First-principles data

| compound | symmetry | system | theory | remark | result | expt. |
|---|---|---|---|---|---|---|
| ScInAl2N4 | P3m1 | -1% biaxial strain in the (10-10) plane | DFT (PBE) | - | theoretical band gap 1.66 eV | - |
| ZrV4N5 | #71 | uniaxial strain ε = +1.2% along [100] | r2SCAN meta-GGA | - | theoretical band gap 0.00 eV | - |
| Ru4RhCo3 | #25 | biaxially strained by -2% in the (001) plane | DFT (PBEsol) | doubtful | net moment 0.25 μB/atom | - |
| 4H-ZnS | #186 | - | DFT (PBEsol) | - | lowest optical phonon at the zone centre (negative if imaginary) 55.41 cm⁻¹; mean electronic relative permittivity 6.062 | ZnS (phase not stated): electronic permittivity = 5.07 (300 K) |
| W2NiCuAl4 | #123 | biaxially strained by -0.8% in the (001) plane | DFT (PBEsol) | - | theoretical band gap 0.00 eV | - |
| PbTaTe3 | #194 | at p = 3 GPa | DFT (PBE) | - | density of states within about 0.2 eV of the Fermi level 0.554 states/eV per atom | - |
| Ti2SiGe | Pmmm | -1% biaxial strain in the (001) plane | DFT (PBEsol) | - | longest distance from Si to its first shell of neighbours 2.890 Å; strain normal to the (001) plane 1.401 % | - |
| ScGa2AlO6 | #146 | uniaxial strain ε = -2.4% along [0001] | PET-OMAD-S (machine-learned potential) | - | volume 9.7 Å³/atom | - |
| Li2TaPO6 | #146 | - | HSE06@PBE | - | theoretical band gap 5.39 eV | - |
| Hf2MnCo | I4/mmm | - | SevenNet-l3i5 (machine-learned potential) | - | energy relative to the P4/mmm order with 33% unlike pairs 32.29 meV/atom | - |
| CuZnCr4O8 | #119 | biaxially strained by +3.6% in the (100) plane | DFT (PBEsol) | - | volume 10.3 Å³/atom | - |
| Sn | P63/mmc | - | DFT (PBEsol) | - | volume 34.6 Å³/atom | Sn (I41/amd): volume = 27.05 Å³/atom (diffraction) |
| CoCu3 | #123 | - | PET-OMat-S (machine-learned potential) | - | volume 11.6 Å³/atom | - |
| Ta4B3 | #160 | - | DFT (PBE) | - | energy of formation -0.50 eV/atom | - |
| TlI | - | sheet, +3% biaxial strain in its plane | rev-vdW-DF2 | - | electron affinity 2.82 eV | - |
| PbO | - | two-dimensional crystal | DFT (PBEsol) | - | electron affinity 2.47 eV | - |